DFT results

* BaRhGeH (P4/nmm): DFT (r2SCAN) incompressibility 57 GPa
* CuCoO2 (C2/m): r2SCAN, with a whole hole O K-edge XANES first-peak cross section (full core hole) 0.501 Mb, position of the lowest-energy peak in the oxygen K-edge X-ray absorption spectrum calculated with a full 1s core hole 530.0 eV, position of the first maximum in the first derivative of the full-core-hole O K-edge XAS spectrum 529.6 eV, O K-edge XANES main peak position with a full core hole 538.3 eV
* alpha-PbO2-type SnO2 (Pbcn): r2SCAN+rVV10 shear modulus of elasticity 91 GPa, elastic modulus 239 GPa [observed: SnO2 (P42/mnm): shear modulus = 101.7 GPa, Young's modulus = 262 GPa (single crystal, Voigt-Reuss-Hill average of ultrasonic elastic constants)]
* Ti2V2W3Zn (P4mm): DFT (r2SCAN) shear modulus of elasticity 57 GPa, elastic modulus 156 GPa
* tin(IV) sulfate (Sn(SO₄)₂) (P-3): r2SCAN+rVV10 crystal density 3.73 g cm⁻³, energy relative to the most stable decomposition products -79 meV per atom, cohesion energy 4.45 eV atom⁻¹
* BeAl₂GeAs₄ (I-42m): DFT (r2SCAN) ΔHf -0.41 eV atom⁻¹
* Ti₃N (P6₃22), spin-orbit: if heavy: r2SCAN with the coupling to phonons r2SCAN electronic specific heat coefficient γ, including any spin-orbit correction 3.73 mJ/(mol K²)
* InSiPS (P1): r2SCAN+rVV10 shear modulus of elasticity 23 GPa, elastic modulus 56 GPa
* CoSn₃F₃ (Im-3): r2SCAN+rVV10, calibrated ¹¹⁹Sn Mössbauer isomer shift 2.53 mm/s
* BeCoCr₄O₈ (P2₁/m), temperature: 300: Boltzmann equation in PET-OMat, on a structure that the potential relaxed and DFT didn't direction-averaged lattice thermal conductivity at 300 K from the phonon BTE with a machine-learning interatomic potential 15.33 W/(m·K), mean phonon thermal conductivity κph at 300 K for isotopically pure material (Boltzmann transport, machine-learned force field) 15.43 W/(m·K), average phonon broadening relative to mode frequency at 300 K from the BTE with a machine-learning force field 0.80 %, relative coherence contribution to the lattice thermal conductivity at 300 K (BTE, machine-learned potential) 3.00 %, 4-phonon scattering normalised by total scattering for heat-transporting modes at 300 K (phonon Boltzmann equation, MLFF) 3.0 %, phonon MFP at 50% of cumulative κL at 300 K from the Boltzmann transport equation with an MLIP 92.4 nm
* PrFeO₄ (Cmc2₁): DFT (r2SCAN) (remark: 4f moments left out) highest magnetic moment on any atom 2.24 μB, spontaneous magnetization 0.00 T, magnetic energy difference ΔE = E_other − EFM (lowest-energy other order) -11 meV per magnetic atom
* anti-ThCr2Si2-type Gd₂BiO₂: r2SCAN, with independent particles extinction coefficient k of the film at 365 nm 1.06, n (film, λ = 365 nm) 2.77